## BaFe2Al9 in #191, -0.5% isotropic strain within the (0001) plane
MS2 results
remark: doubtful
electronic density of states near the Fermi level (within about 0.4 eV): 0.511 states/eV per atom

## ordered NbAs0.5P0.5 in #8, [001] axis strained uniaxially by +2%
WC results
electronic density of states near the Fermi level (within about 0.4 eV): 0.272 states/eV per atom

## Mn2CoNi in #47, pressurized to 12 GPa
PBE results
electronic density of states near the Fermi level (within about 0.4 eV): 1.236 states/eV per atom
maximum local spin moment: 2.138 μ_B

## Ti6CN5 in C2/m, +1% biaxial strain in the (100) plane
PBEsol results
electronic density of states near the Fermi level (within about 0.4 eV): 0.364 states/eV per atom
E_strain: 3.364 meV atom⁻¹
mean in-plane normal stress in the tension-positive convention: 5.692 GPa

## ordered Ta0.25Nb0.75O2 in #65
SCAN results
electronic density of states near the Fermi level (within about 0.4 eV): 0.422 states/eV per atom

## HfZr2NbO8 in #82
PBE results
remark: doubtful
electronic density of states near the Fermi level (within about 0.4 eV): 0.328 states/eV per atom

## WTi3O8 in #8, -0.8% isotropic strain within the (001) plane
PBEsol+U results
electronic density of states near the Fermi level (within about 0.4 eV): 0.195 states/eV per atom

## tin in #221, initial space group R-3m
MS2 results
electronic density of states near the Fermi level (within about 0.4 eV): 0.574 states/eV per atom

## C14 Laves phase TiFe2, -2% isotropic strain within the (11-20) plane
PBEsol results
electronic density of states near the Fermi level (within about 0.4 eV): 1.281 states/eV per atom
spin polarization around the Fermi energy: -10.43 %
maximum local spin moment: 0.970 μ_B
mean in-plane normal stress in the tension-positive convention: -7.640 GPa
observed: TiFe2 (P63/mmc): ordered moment = 1.4 μB (for Fe, the largest, on the 6h site, at 4 K)

## TaSn3Se8 in P2/m, -0.5% biaxial strain in the (010) plane
LDA results
electronic density of states near the Fermi level (within about 0.4 eV): 0.238 states/eV per atom

## ordered Hf0.75Ti0.25W2 in #160
r2SCAN results
electronic density of states near the Fermi level (within about 0.4 eV): 0.424 states/eV per atom

## Nb2TiTaO8 in Pmmm, on the lattice of Nb2TiVO8
PBEsol results
electronic density of states near the Fermi level (within about 0.4 eV): 0.511 states/eV per atom